Calculated properties

[WC] Lu6In2O (space group No. 225), +2% biaxial strain in the (001) plane: calculated energy gap = 0.00 eV
[r2SCAN] PdCu4 (space group No. 84), -2.4% biaxial strain in the (001) plane: unit-cell edge length a = 5.698 Å, length of lattice vector c = 7.447 Å, calculated density = 9.908 g/cm3, mean nearest-neighbour distance = 2.517 Å, minimum distance from Pd to its nearest neighbors = 2.552 Å, first-shell Pd bond distance (max.) = 2.675 Å [experiment: unstrained PdCu4 (P42/m): a = 5.826, c = 7.328 Å (diffraction)]
[PBEsol] pyrite-type PtN2, -1.5% biaxial strain in the (111) plane: directionally averaged hole effective mass (harmonic mean) = 0.281 m_e, strain energy = 7.199 meV/atom, mean biaxial stress (tension positive) = -8.496 GPa
[DD-r²SCANH] C4H4O2 (space group No. 4), at 1.5 GPa: calculated energy gap = 6.87 eV
[PBEsol] CaRhO6Br (space group P312): compression modulus = 106 GPa
[mBJ] Ga2Al2SbAs3 (space group No. 156): CBM effective mass = 0.17 m_e
[PBEsol] ordered Hf2.5Zr0.5Rh2 (space group No. 123): volume = 17.7 Å^3/atom
[MACE-MPA-0+D3(BJ) (machine-learned potential)] Pb3O4 (space group No. 55), +1% biaxial strain in the (001) plane, other dimensions held: strain energy = 1.004 meV/atom, mean biaxial stress (tension positive) = 0.901 GPa
[r²SCAN+D3(BJ)] Ti2SiMoC4 (space group No. 12): volume = 9.6 Å^3/atom
[PBEsol] Sr3Al2Sn4 (space group No. 12): compression modulus = 41 GPa
[PBEsol] LaCe2Fe3Ge9 (space group No. 42), +1.5% biaxial strain in the (001) plane: volume = 18.1 Å^3/atom
[rSCAN] K3Tl2Br5 (space group No. 139): directionally averaged hole effective mass (harmonic mean) = 0.590 m_e
[LAK] Ti2CoPtSi2 (space group No. 160), on the lattice of Ti2CoNiSi2: DOS near E_F (about ±0.2 eV) = 0.462 states/eV per atom
[GAM] LaYCu2O4 (space group P-3m1) (remark: doubtful): directionally averaged hole effective mass (harmonic mean) = 3.009 m_e
[PET-OMat-S (machine-learned potential)] Co3CuAl3 (space group No. 160): compression modulus = 133 GPa
[HISS] Mg2CdZnO4 (space group No. 156), +1.2% biaxial strain in the (0001) plane: calculated energy gap = 3.04 eV
[r2SCAN] RbVCl6 (space group No. 12): volume = 29.1 Å^3/atom
[HSE06] 27H-SiC (space group No. 156), +0.5% uniaxial strain along [11-20]: volume = 10.3 Å^3/atom [experiment: unstrained SiC (51-layer polytype, R3m): volume = 10.34 Å³/atom (diffraction)]
[HSE06] YTaO4 (space group No. 13), on the lattice of TiTaO4: calculated direct gap E_g,dir = 5.827 eV [experiment: unstrained YTaO4 (C2/c): band gap = 5.0 eV (transmittance)]
[PET-OMat-S+D3(BJ) (machine-learned potential)] Xe (space group No. 194): energy relative to bcc = -5.72 meV/atom
[r2SCAN] ordered W0.75Mo0.25O3 (space group No. 107): volume = 14.0 Å^3/atom
[MACE-MPA-0 (machine-learned potential)] GaAlO3 (space group No. 160): second-order elastic constant C44 = 112.0 GPa, isotropic Poisson ratio (VRH) = 0.293, aggregate compressional wave velocity V_P = 8.235 km s⁻¹, transverse sound velocity v_t of the polycrystalline aggregate = 4.459 km s⁻¹, Debye temperature (elastic) = 692.0 K
[PBEsol] Mg2AlSi2 (space group No. 71): DOS near E_F (about ±0.2 eV) = 0.352 states/eV per atom, shear modulus (VRH average) = 26.76 GPa, aggregate Young's modulus Y (VRH) = 71.15 GPa, isotropic Poisson ratio (VRH) = 0.329, aggregate compressional wave velocity V_P = 6.558 km s⁻¹, transverse sound velocity v_t of the polycrystalline aggregate = 3.309 km s⁻¹
[PBEsol] Zn9Se8 (space group No. 225): volume = 22.4 Å^3/atom